Computed values

As measured, NbFeO4 (alloy, Pbcn) has a band gap of 2.08 eV (photoelectrochemical spectral response). With HSE06, we obtain for NbFeO4 in Pnc2, no. 30 (remark: not the ground state) a calculated band gap of 3.2 eV. With PET-OMat-S (machine-learned potential), we obtain for Mg2NBr in R3m, no. 160 a wavenumber of the lowest-lying optical phonon at the Brillouin zone centre (negative if imaginary) of 50.45 1/cm. With HSE06, we obtain for CoPt3O6 in Cmmm (at 8 GPa) (remark: not the ground state) a calculated band gap of 1.3 eV. Calculations on ZrTiTe4 in P2/m (-3% uniaxial strain along [001]) with HSE06+D3(BJ) (remark: doubtful) yield a DOS within ~0.2 eV of EF of 0.242 states/eV per atom. With evGW@r2SCAN, we obtain for LiScI4 in P2/m a calculated band gap of 4.7 eV. Calculations on FeMgF6 in R-3, no. 148 with PBEsol+SOC yield a highest spin magnetic moment among all atomic sites of 3.245 μ_B and a maximum absolute local orbital moment of 0.004 μ_B. Calculations on HfTiZrS6 in Cm, no. 8 with rVV10 yield a formation energy of -1.6 eV per atom. With PBEsol, we obtain for SnHgCuNaS4 in I-4, no. 82 a G_VRH of 15.13 GPa, an E_VRH of 41.41 GPa, a second-order elastic constant C11 of 66.39 GPa, a second-order elastic constant C12 of 46.17 GPa and a second-order elastic constant C13 of 46.80 GPa. With vdW-DF, we obtain for Ga2CuLiSe4 in I-4, no. 82 a calculated band gap of 0.6 eV. With PBEsol, we obtain for MgAuCsTe2 in Cmme, no. 67 a G_VRH of 7.53 GPa, an E_VRH of 19.79 GPa, a Poisson's ratio (Hill) of 0.313, a speed of sound (longitudinal, polycrystalline) of 2.170 km/s and a polycrystalline shear wave velocity of 1.131 km/s. Calculations on PbSrNa2Br6 in R3, no. 146 with r2SCAN yield a calculated band gap of 4.3 eV. With HSE06, we obtain for GeSn2Se6 in C2/m, no. 12 an average electron effective mass of 0.35 m0. Calculations on K3P in P63/mmc, no. 194 with r2SCAN yield an average volume per atom of 35 Å3/atom. Calculations on AgAuTi4 in P4/mmm, no. 123 with MACE-MPA-0 (machine-learned potential) yield an incompressibility of 128 GPa. With LDA, we obtain for HfSiO4 in F-43m a calculated lowest direct band-gap energy E_dir of 4.738 eV. Calculations on Al2CuMo in P4/mmm, no. 123 with MS2 yield a formation energy of -0.2 eV per atom. With PBEsol, we obtain for AlRh2La2Si in P4mm, no. 99 (on the lattice of La2Co2AlSi) a calculated band gap of 0.0 eV. Calculations on Ga3In2P3As2 in R3m, no. 160 with HSE06 yield an average electron effective mass of 0.08 m0. With PBEsol, we obtain for CdSbP in I212121, no. 24 a DOS within ~0.2 eV of EF of 0.013 states/eV per atom, a G_VRH of 21.47 GPa, an E_VRH of 54.74 GPa, a Poisson's ratio (Hill) of 0.275, a speed of sound (longitudinal, polycrystalline) of 3.465 km/s and a polycrystalline shear wave velocity of 1.932 km/s. With PBEsol+DMFT, we obtain for FeAu3 in I4/mmm a calculated band gap of 0.0 eV. Calculations on GaRu2Ti3 in P4/mmm, no. 123 (on the lattice of Ti3Fe2Ga) with r2SCAN yield a DOS within ~0.2 eV of EF of 0.382 states/eV per atom. With GFN1-xTB (tight binding), we obtain for Al3Ga2P5 in R3m, no. 160 an average volume per atom of 22 Å3/atom. Calculations on AlFeLa2O6 in I4/m, no. 87 (-1.5% biaxial strain in the (001) plane) with HSE06 (remark: not the ground state) yield a lattice parameter a of 5.349 Å, a c of 7.851 Å, a density ρ of 6.752 g/cm3, a ⟨dNN⟩ of 2.016 Å, a smallest first-neighbour distance of iron of 1.975 Å and a longest Fe bond length in the first coordination shell of 2.012 Å. Calculations on CoReB2 in Amm2, no. 38 with TM yield a calculated band gap of 0.0 eV.